{"compound": "orthorhombic GeO", "space_group": "P212121", "method": "Boltzmann equation in the hybrid HSE06", "share of the lattice thermal conductivity that is tunnelling between modes at 300 K by the Boltzmann equation in HSE06 [%]": 9.00, "ratio of the best direction's lattice thermal conductivity to the worst's at 300 K by the Boltzmann equation in HSE06": 1.07, "lattice thermal conductivity in its worst direction at 300 K by the Boltzmann equation in HSE06 [W/(m K)]": 2.66, "mean width of the phonons, as a share of their frequency, at 300 K by the Boltzmann equation in HSE06 [%]": 2.70, "mean lattice thermal conductivity in HSE06 at 300 K [W/(m K)]": 2.7}
{"compound": "cubic CuCo4GaSe8", "space_group": "F-43m", "method": "Boltzmann equation in the hybrid HSE06", "share of the lattice thermal conductivity that is tunnelling between modes at 300 K by the Boltzmann equation in HSE06 [%]": 1.73, "ratio of the best direction's lattice thermal conductivity to the worst's at 300 K by the Boltzmann equation in HSE06": 1.00, "lattice thermal conductivity in its worst direction at 300 K by the Boltzmann equation in HSE06 [W/(m K)]": 13.77, "mean width of the phonons, as a share of their frequency, in HSE06 at 300 K [%]": 0.7, "mean lattice thermal conductivity in HSE06 at 300 K [W/(m K)]": 13.77}
{"compound": "olivine Mg2GeO4", "method": "Boltzmann equation in the hybrid HSE06", "share of the lattice thermal conductivity that is tunnelling between modes at 300 K by the Boltzmann equation in HSE06 [%]": 6.31, "ratio of the best direction's lattice thermal conductivity to the worst's at 300 K by the Boltzmann equation in HSE06": 1.94, "lattice thermal conductivity in its worst direction at 300 K by the Boltzmann equation in HSE06 [W/(m K)]": 4.50, "mean width of the phonons, as a share of their frequency, at 300 K by the Boltzmann equation in HSE06 [%]": 1.77, "mean lattice thermal conductivity at 300 K by the Boltzmann equation in HSE06 [W/(m K)]": 7.06, "mean lattice thermal conductivity in HSE06 at 300 K in grains of 20 nm [W/(m K)]": 3.19}
{"compound": "CuCdAlTe3", "space_group": "Cm", "method": "Boltzmann equation in the hybrid HSE06", "share of the lattice thermal conductivity that is tunnelling between modes at 300 K by the Boltzmann equation in HSE06 [%]": 1.00, "ratio of the best direction's lattice thermal conductivity to the worst's at 300 K by the Boltzmann equation in HSE06": 1.22, "lattice thermal conductivity in its worst direction at 300 K by the Boltzmann equation in HSE06 [W/(m K)]": 4.80, "mean width of the phonons, as a share of their frequency, at 300 K by the Boltzmann equation in HSE06 [%]": 1.60, "mean lattice thermal conductivity in HSE06 at 300 K [W/(m K)]": 5.2}
{"compound": "Cu2ZnO4", "space_group": "I41/amd", "method": "Boltzmann equation in the hybrid HSE06", "share of the lattice thermal conductivity that is tunnelling between modes at 300 K by the Boltzmann equation in HSE06 [%]": 2.12, "ratio of the best direction's lattice thermal conductivity to the worst's at 300 K by the Boltzmann equation in HSE06": 5.07, "lattice thermal conductivity in its worst direction at 300 K by the Boltzmann equation in HSE06 [W/(m K)]": 7.61, "mean width of the phonons, as a share of their frequency, in HSE06 at 300 K [%]": 1.1, "mean lattice thermal conductivity in HSE06 at 300 K [W/(m K)]": 28.24}
{"compound": "orthorhombic Y2TiO5", "space_group": "Pnma", "method": "Boltzmann equation in the hybrid HSE06", "share of the lattice thermal conductivity that is tunnelling between modes at 300 K by the Boltzmann equation in HSE06 [%]": 29.66, "ratio of the best direction's lattice thermal conductivity to the worst's at 300 K by the Boltzmann equation in HSE06": 1.78, "lattice thermal conductivity in its worst direction at 300 K by the Boltzmann equation in HSE06 [W/(m K)]": 2.15, "mean width of the phonons, as a share of their frequency, at 300 K by the Boltzmann equation in HSE06 [%]": 5.40, "mean lattice thermal conductivity in HSE06 at 300 K [W/(m K)]": 2.96}
{"compound": "Cd3BeS4", "space_group": "I-42m", "method": "Boltzmann equation in the hybrid HSE06", "share of the lattice thermal conductivity that is tunnelling between modes at 300 K by the Boltzmann equation in HSE06 [%]": 1.21, "ratio of the best direction's lattice thermal conductivity to the worst's at 300 K by the Boltzmann equation in HSE06": 1.09, "lattice thermal conductivity in its worst direction at 300 K by the Boltzmann equation in HSE06 [W/(m K)]": 7.02, "mean width of the phonons, as a share of their frequency, at 300 K by the Boltzmann equation in HSE06 [%]": 1.23, "mean lattice thermal conductivity in HSE06 at 300 K [W/(m K)]": 7.43}
{"compound": "In2Te2S", "space_group": "Imm2", "method": "Boltzmann equation in the hybrid HSE06", "share of the lattice thermal conductivity that is tunnelling between modes at 300 K by the Boltzmann equation in HSE06 [%]": 1.11, "ratio of the best direction's lattice thermal conductivity to the worst's at 300 K by the Boltzmann equation in HSE06": 2.61, "lattice thermal conductivity in its worst direction at 300 K by the Boltzmann equation in HSE06 [W/(m K)]": 2.21, "mean width of the phonons, as a share of their frequency, at 300 K by the Boltzmann equation in HSE06 [%]": 2.04, "mean lattice thermal conductivity in HSE06 at 300 K [W/(m K)]": 3.54}
{"compound": "chalcopyrite-type ZnSnP2", "method": "Boltzmann equation in the hybrid HSE06", "share of the lattice thermal conductivity that is tunnelling between modes at 300 K by the Boltzmann equation in HSE06 [%]": 1.00, "ratio of the best direction's lattice thermal conductivity to the worst's at 300 K by the Boltzmann equation in HSE06": 1.05, "lattice thermal conductivity in its worst direction at 300 K by the Boltzmann equation in HSE06 [W/(m K)]": 37.13, "mean width of the phonons, as a share of their frequency, at 300 K by the Boltzmann equation in HSE06 [%]": 0.40, "mean lattice thermal conductivity in HSE06 at 300 K [W/(m K)]": 37.8, "measured": "thermal conductivity 4.2 W/(m K) (polycrystal, 300 K, flash thermal diffusivity)"}
{"compound": "Ba2InTaO6", "space_group": "Fm-3m", "method": "Boltzmann equation in the hybrid HSE06", "share of the lattice thermal conductivity that is tunnelling between modes at 300 K by the Boltzmann equation in HSE06 [%]": 6.91, "ratio of the best direction's lattice thermal conductivity to the worst's at 300 K by the Boltzmann equation in HSE06": 1.00, "lattice thermal conductivity in its worst direction at 300 K by the Boltzmann equation in HSE06 [W/(m K)]": 5.56, "mean width of the phonons, as a share of their frequency, at 300 K by the Boltzmann equation in HSE06 [%]": 2.32, "mean lattice thermal conductivity in HSE06 at 300 K [W/(m K)]": 5.56}
{"compound": "monoclinic CaAl2O4", "space_group": "P21/m", "method": "Boltzmann equation in the hybrid HSE06", "share of the lattice thermal conductivity that is tunnelling between modes at 300 K by the Boltzmann equation in HSE06 [%]": 3.62, "ratio of the best direction's lattice thermal conductivity to the worst's at 300 K by the Boltzmann equation in HSE06": 1.81, "lattice thermal conductivity in its worst direction at 300 K by the Boltzmann equation in HSE06 [W/(m K)]": 11.57, "mean width of the phonons, as a share of their frequency, at 300 K by the Boltzmann equation in HSE06 [%]": 1.10, "mean lattice thermal conductivity in HSE06 at 300 K [W/(m K)]": 15.97}
{"compound": "Sc2TiO5", "space_group": "Cmcm", "method": "Boltzmann equation in the hybrid HSE06", "share of the lattice thermal conductivity that is tunnelling between modes at 300 K by the Boltzmann equation in HSE06 [%]": 8.00, "ratio of the best direction's lattice thermal conductivity to the worst's at 300 K by the Boltzmann equation in HSE06": 1.14, "lattice thermal conductivity in HSE06 at 300 K in the worst direction [W/(m K)]": 8.30, "mean width of the phonons, as a share of their frequency, at 300 K by the Boltzmann equation in HSE06 [%]": 2.50, "mean lattice thermal conductivity at 300 K by the Boltzmann equation in HSE06 [W/(m K)]": 9.03}